Simulation summary

As2S3 (P-1, #2), -0.75% uniaxial strain parallel to [100] by PBE+D3(BJ) => computed band-gap energy 1.57 eV [lab value: unstrained As2S3 (monoclinic alpha (orpiment), P21/c): band gap = 2.7 eV (optical absorption)]
hexagonal GaTe (P63/mmc) by PBE+D3(BJ) => K_0 27 GPa [lab value: GaTe (C2/m): bulk modulus = 36.1 GPa (high-pressure diffraction)]
NiAs-type CrAs by PBEsol => a-axis length 3.579 Å, c-axis lattice parameter 5.519 Å, density 6.883 g/cc, mean NN distance 2.485 Å [lab value: CrAs (B31 (MnP type), Pnma): density = 6.81 g/cm³]
tin sulfide SnS2 (Fd-3m, #227), +2% uniaxial strain parallel to [110] by PBEsol => total energy per atom referenced to zero strain 1.902 meV atom⁻¹, axial stress under uniaxial loading (tensile positive) 1.287 GPa
IrO2 (P42/mnm) by PBE => volume 10.8 Å^3/atom [lab value: volume = 10.68 Å³/atom (diffraction)]
Tl2CoGe2O6 (C2221) by PBE+U => magnetic moment per atom 0.27 Bohr magnetons per atom
cobalt nickel silicide CoNiSi2 (P21, #4) by WC (remark: doubtful: it includes the strain energy of another functional's geometry) => E_f -0.59 eV per atom
Sn2GeSiO8 (I-4, #82) by SevenNet-l3i5 (machine-learned potential) => volume 10.5 Å^3/atom
wurtzite CdTe by PBEsol => directionally averaged hole effective mass (harmonic mean) 0.164 m_e, Voigt–Reuss–Hill shear modulus 13.81 GPa, VRH-averaged elastic modulus E 37.32 GPa, C11 61.06 GPa, C12 35.04 GPa [lab value: CdTe (F-43m): hole mass = 0.72 m_e, shear modulus = 14.2 GPa; CdTe (cubic, F-43m): Young's modulus = 36.52 GPa]
Fe2CoNi intermetallic (I-4m2, #119), -1.2% uniaxial strain parallel to [110] by PBEsol => a-axis length 3.445 Å, c-axis lattice parameter 7.254 Å, density 8.848 g/cc, mean NN distance 2.422 Å, minimum distance from Co to its nearest neighbors 2.422 Å, maximum distance from Co to its first-shell neighbors 2.501 Å
tetragonal perovskite PbTiO3, (001) in-plane biaxial strain of -3% by LDA => volume 12.5 Å^3/atom [lab value: unstrained PbTiO3 (P4mm): volume = 12.66 Å³/atom (90 K, diffraction)]
InGaPAs (R3m, #160) by PET-MAD-S 1.6 (machine-learned potential) => E_f -0.36 eV per atom
Ta2WCo9 (R3m), +0.75% uniaxial strain along [0001] by MACE-MPA-0 (machine-learned potential) => volume 12.0 Å^3/atom
scandium bismuth manganese oxide ScBiMn2O6 (R3, #146) by PBEsol => largest single-site spin moment (m_max) 4.622 μB
T′-La2PdO4 (I4/mmm) by PBE (remark: doubtful) => density of states within about 0.2 eV of the Fermi energy 0.353 states/eV per atom
FePt2In intermetallic (P4/mmm, #123) by PBE => E_f -0.24 eV per atom